Mg3Be3Zn2S8 (space group C2/m) | HSE06@PBE | calculated direct gap Eg,dir: 2.888 eV
Ga₃P₂Sb (space group P3m1), biaxial ε∥ = -3%, (0001) plane | PBEsol | volume: 21.8 A^3/atom
ordered HgSe₀.₅Te₀.₅ (space group R3m), under an applied pressure of 1.5 GPa | PBEsol | unit-cell parameter a: 4.434 Å | length of lattice vector c: 21.73 Å | ρ: 8.183 g/cm^3 | average distance from each atom to its closest neighbor: 2.674 Å | shortest Hg–neighbor distance in the first coordination shell: 2.627 Å | maximum first-shell bond length around mercury: 2.791 Å
wurtzite CdTe (space group P63mc), +1% uniaxial strain along [1-100] | PBE+D2 | calculated direct gap Eg,dir: 0.786 eV; vs measured: CdTe (P63mc): band gap = 1.47 eV (film, UV-Vis absorption)
AuBiS2 (space group Amm2) | PBEsol | ρ: 9.177 g/cm^3 | average distance from each atom to its closest neighbor: 2.656 Å | unit-cell parameter a: 3.732 Å | lattice constant b: 3.708 Å | length of lattice vector c: 12.29 Å | average nearest-neighbor distance at the 5-coordinate Au site: 2.623 Å
ordered CuIn₀.₅Al₀.₅O₂ (space group C2/m), ε_biax = +1% in the (010) plane, all other strains zero | PBE+U+D3 (remark: doubtful) | hole effective mass mh* harmonically averaged over directions: 2.646 mₑ
CeAg₂Ga₂ (space group I4/mmm) | PBEsol | total magnetic moment per atom: 0.12 μB/atom
CoNi₃ (space group P6₃/mmc) | PET-OMat-S (machine-learned potential) | volume: 10.8 A^3/atom